Calculated properties

With r2SCAN meta-GGA, we obtain for γ-magnesium hydride a lattice contribution to the thermal conductivity at room temperature, maximized over direction (Boltzmann equation, r2SCAN functional) of 23.32 W m⁻¹ K⁻¹ and a r2SCAN gain in phonon thermal conductivity at room temperature with all elements monoisotopic of 11.8 %.
With r2SCAN meta-GGA, we obtain for cubic InCl (indium(I) chloride) [Fm-3m, cubic] an atomic volume of 33 Å^3/atom. Measurements on InCl (P213) find a volume of 29.56 Å³/atom (diffraction).
With Boltzmann equation in the hybrid HSE06, we obtain for Ag2RhIrS4 [P-3m1] (temperature: 300) a direction-averaged lattice thermal conductivity κ_lat at room temperature from the HSE06 phonon BTE of 28.31 W m⁻¹ K⁻¹, a smallest principal value of the lattice thermal conductivity tensor at room temperature (HSE06) of 20.46 W m⁻¹ K⁻¹, a lattice thermal conductivity anisotropy κ_max/κ_min at room temperature (HSE06) of 1.6, a mean relative phonon linewidth at room temperature (HSE06) of 1.4 % and a wave-like tunneling fraction of κ_L at room temperature from the Boltzmann transport equation with HSE06 of 0.27 %.
Calculations on monoclinic PtHfO4 [P2/m, monoclinic] with r2SCAN meta-GGA yield a modulus of rigidity of 37 GPa and a Young's modulus of 97 GPa.
With r2SCAN meta-GGA, we obtain for MgPd2Tl [Fm-3m] a formation energy from the elements of -0.5 eV/atom.
Calculations on Pb3Cu2O4 [P42/nnm] (temperature: 300) with Boltzmann equation in PET-MAD, on a structure that the potential relaxed and DFT didn't yield a ratio of coherences' conductivity κ_C to total lattice thermal conductivity at room temperature (Boltzmann equation, machine-learned force field) of 20.55 %, a MLIP-BTE ratio of four-phonon to total scattering for heat-conducting modes at room temperature of 6.8 %, a phonon mean free path at which the normalized cumulative κ_L reaches 0.5 (BTE with an MLFF, T = 300 K) of 19.4 nm, an a-axis lattice thermal conductivity at room temperature (BTE, machine-learned potential) of 1.25 W m⁻¹ K⁻¹, a lattice contribution to the thermal conductivity along b at room temperature (Boltzmann transport, ML interatomic potential) of 1.25 W m⁻¹ K⁻¹ and a phonon thermal conductivity along the c axis at room temperature from the BTE with an ML potential of 1.24 W m⁻¹ K⁻¹.
Calculations on a (001) slab of tetragonal BaAuF [P4/nmm, tetragonal] with r2SCAN meta-GGA (remark: perhaps lowered by a distortion) yield a surface energy σ of 0.4 J/m2.
Calculations on rhombohedral CaGaC3 [R-3m, rhombohedral] with r2SCAN, harmonic yield a lowest Γ-point optical phonon frequency (r2SCAN, negative if imaginary) of 70 cm^-1, a highest Γ-point phonon frequency without LO-TO splitting (r2SCAN) of 1469 cm^-1, a r2SCAN frequency of the softest cell-doubling mode (imaginary shown as negative) of 41 cm^-1, a largest imaginary phonon frequency (r2SCAN, given as negative, 0 if none) of 0 cm^-1, a max. phonon freq. (r2SCAN) of 1485 cm^-1 and an average phonon frequency ⟨ω⟩ calculated with r2SCAN of 586 cm^-1.
Calculations on tetragonal InGa2AlSb4 [I-42m, tetragonal] with r2SCAN+rVV10 yield a ρ_calc of 5.30 g/cm^3, a ΔE vs. competing phases of 10 meV atom⁻¹ and a cohesive energy of 3.16 eV/atom.
With r2SCAN meta-GGA, we obtain for tetragonal KBa3POTe [I4mm, tetragonal] a modulus of rigidity of 15 GPa and a Young's modulus of 39 GPa.
With Boltzmann equation in r2SCAN, we obtain for triclinic CuNb3O8 [P-1, triclinic] (temperature: 300) an orientation-averaged phonon thermal conductivity at room temperature from r²SCAN Boltzmann transport calculations of 5.73 W m⁻¹ K⁻¹, a r2SCAN BTE phonon thermal conductivity κ_ph in the direction of poorest heat conduction at room temperature of 2.64 W m⁻¹ K⁻¹, an anisotropy factor κ_lat(max)/κ_lat(min) at room temperature from the BTE with the r2SCAN meta-GGA of 3.02, an average phonon linewidth-to-frequency ratio at room temperature from the Boltzmann transport equation with r2SCAN of 2.49 % and a fraction of the phonon thermal conductivity carried by interband tunneling at room temperature (r2SCAN BTE) of 10.20 %.
Calculations on bulk Janus 3R-molybdenum sulfide selenide with r2SCAN with the gap of HSE06, with independent particles yield a film extinction coefficient at 365 nm of 2.29 and an optical constant n of the film at a wavelength of 365 nm of 3.91.